{"formula": "Ag2GaAsSe4", "sg": "I-4", "xc": "PBEsol", "mh* (harmonic average over directions) [m_0]": 0.599, "median optical transition energy E_med [eV]": 2.644}
{"formula": "Cu4Al", "sg": "P2_13", "case": "+3% biaxial strain in the (001) plane", "xc": "EAM (force field)", "V/N [Å^3/atom]": 12.9}
{"formula": "Cd6TiO8", "sg": "Fm-3m", "case": "at 6 GPa", "xc": "PBEsol", "calculated band-gap energy [eV]": 0.29}
{"formula": "Pd8Ge", "sg": "I4/mmm", "xc": "PET-MAD-S 1.6 (machine-learned potential)", "shear modulus (VRH average) [GPa]": 28.89, "modulus of elasticity (Hill average) [GPa]": 81.82, "elastic constant C11 [GPa]": 233.2, "elastic constant C12 [GPa]": 105.4, "elastic constant C13 [GPa]": 152.2, "elastic constant C33 [GPa]": 180.1}
{"formula": "ZrNbC2", "sg": "P4/mmm", "case": "on the lattice of TiNbC2", "xc": "LDA+SOC", "calculated band-gap energy [eV]": 0.00}
{"formula": "Co3P2O8", "sg": "P-1", "xc": "PBEsol", "Debye temperature from elastic wave velocities [K]": 421.0}
{"formula": "ZrW2VSi4", "sg": "C2/m", "xc": "PET-OMat-S (machine-learned potential)", "bulk modulus K [GPa]": 168}
{"formula": "LaPd4Al", "sg": "Cmmm", "xc": "PET-OMat-S (machine-learned potential)", "remark": "without LO-TO splitting", "highest Γ-point phonon frequency [1/cm]": 300}
{"formula": "HfAuCuIn", "sg": "F-43m", "case": "on the lattice of HfPdCuIn", "xc": "r²SCAN", "average distance from each atom to its closest neighbor [Å]": 2.794, "mean Au-site bond distance (CN = 8) [Å]": 2.794}
{"formula": "BaPbAl4Se4Te4", "sg": "C222", "xc": "HSE12", "calculated Eg^dir [eV]": 3.025, "median optical transition energy E_med [eV]": 5.712}
{"formula": "Cr4NiGaC2", "sg": "P-6m2", "case": "+1.5% uniaxial strain along [11-20]", "xc": "r²SCAN", "near-Fermi-level density of states (DOS, window half-width ≈ 0.2 eV) [states/eV per atom]": 0.966, "energy relative to the unstrained structure [meV/atom]": 2.277, "uniaxial stress σ (positive in tension) [GPa]": 4.546}
{"formula": "CrPd12Zn3", "sg": "P4/mmm", "xc": "PET-OMat-S (machine-learned potential)", "E_form [eV/atom]": -0.26}
{"formula": "Ag4TeO5", "sg": "I4", "xc": "r2SCAN-L", "near-Fermi-level density of states (DOS, window half-width ≈ 0.2 eV) [states/eV per atom]": 0.368}
{"formula": "Ru2CuNiAl4", "sg": "P4mm", "xc": "PBEsol", "E_form [eV/atom]": -0.57}
{"formula": "TiGeO4", "sg": "I-4", "xc": "revTPSS", "calculated Eg^dir [eV]": 4.703}
{"formula": "reidite (ZrSiO4)", "sg": "I4_1/a", "xc": "HSE06", "calculated Eg^dir [eV]": 6.154, "median optical transition energy E_med [eV]": 11.62}
{"formula": "HfTiNi2Cu2In2", "sg": "I-4", "xc": "BEEF-vdW", "E_form [eV/atom]": -0.15}
{"formula": "Ca2CrN3", "sg": "P-1", "xc": "PBEsol", "lattice constant a [Å]": 5.479, "lattice constant b [Å]": 5.660, "c lattice constant [Å]": 6.264, "mass per unit volume [g/cm^3]": 3.626, "average distance from each atom to its closest neighbor [Å]": 1.955, "measured": "a = 5.556, b = 5.72, c = 6.328 Å (single crystal, 173 K, single-crystal X-ray diffraction, on the paper's own axes)"}
{"formula": "K2MgCoH6", "sg": "P-3m1", "xc": "r²SCAN", "near-Fermi-level density of states (DOS, window half-width ≈ 0.2 eV) [states/eV per atom]": 0.298, "shear modulus (VRH average) [GPa]": 16.30, "modulus of elasticity (Hill average) [GPa]": 39.71, "elastic constant C11 [GPa]": 39.08, "elastic constant C12 [GPa]": 13.37, "elastic constant C13 [GPa]": 1.21}
{"formula": "Y2Pt10Al3Ga", "sg": "Amm2", "xc": "SCAN+rVV10", "calculated band-gap energy [eV]": 0.00}
{"formula": "RuNi6Cu5", "sg": "Immm", "xc": "SevenNet-l3i5 (machine-learned potential)", "bulk modulus K [GPa]": 174}
{"formula": "Co2SbPO6", "sg": "Cmcm", "xc": "PET-OMat-S (machine-learned potential)", "remark": "not the ground state; without LO-TO splitting", "highest Γ-point phonon frequency [1/cm]": 1077}
{"formula": "ZrNbCN", "sg": "Pmma", "case": "+1% biaxial strain in the (001) plane, other dimensions held", "xc": "HISS", "near-Fermi-level density of states (DOS, window half-width ≈ 0.2 eV) [states/eV per atom]": 0.167}
{"formula": "Nb2InO6", "sg": "C2/m", "case": "at 8 GPa", "xc": "PBEsol+DMFT", "largest paramagnetic-state d-shell local moment at long times [μB]": 0.234, "maximum instantaneous local moment of a d shell [μB]": 1.406, "m*/m_band": 1.241}
{"formula": "Pt3Mn4", "sg": "R3", "case": "at 20 GPa", "xc": "HSE12s", "remark": "not the ground state", "magnetization M [μB per atom]": 2.57}
{"formula": "BiGa2AlN4", "sg": "C2", "xc": "PBEsol", "remark": "doubtful: it relaxed to a cell whose proportions differ from the given one's by over 8%", "V/N [Å^3/atom]": 13.0}
{"formula": "Rb2Ag2HfS4", "sg": "C222", "xc": "r²SCAN", "E_form [eV/atom]": -1.22}
{"formula": "ZrIrAs", "sg": "P-43m", "xc": "optB88-vdW", "remark": "doubtful: it includes the strain energy of another functional's geometry", "E_form [eV/atom]": -0.57}
{"formula": "CdCoC4N4Se4", "sg": "I-4", "xc": "HISS", "calculated band-gap energy [eV]": 4.11}
{"formula": "Nb5Ta", "sg": "P-62m", "xc": "WC", "remark": "doubtful: it includes the strain energy of another functional's geometry", "E_form [eV/atom]": 0.31}
{"formula": "MnCr2SnO6", "sg": "R3", "xc": "BEEF-vdW", "calculated band-gap energy [eV]": 1.01}
{"formula": "Mn4GaGe3", "sg": "R3", "xc": "r²SCAN", "V/N [Å^3/atom]": 13.8}